Computed values

- Cu2GeSe3 (Fdd2), at 6 GPa: PET-OMat-S (machine-learned potential) average volume per atom 20.5 A^3/atom [experiment: Cu2GeSe3 (Cc) at ambient pressure: volume = 21.48 Å³/atom (293 K, diffraction)]
- Nb2Fe3Sn2 (R3m): AM05 average volume per atom 15.3 A^3/atom
- HgPbCdMgSe$_4$ (No. 82): DFT-PBEsol average volume per atom 30.2 A^3/atom
- WSnBa$_2$S$_6$ (No. 31): DFT-r2SCAN average volume per atom 26.0 A^3/atom
- SnPbBaO$_4$ (No. 36): DFT-HSE06 average volume per atom 16.2 A^3/atom
- ZnSnSb2 (I-42d), +2.4% uniaxial strain along [110]: DFT-HSE06 average volume per atom 32.1 A^3/atom
- NiGe$_4$ (No. 152): DFT-PBEsol average volume per atom 16.4 A^3/atom
- ZnLu$_2$Si$_2$ (No. 71): DFT-HSE06 average volume per atom 19.2 A^3/atom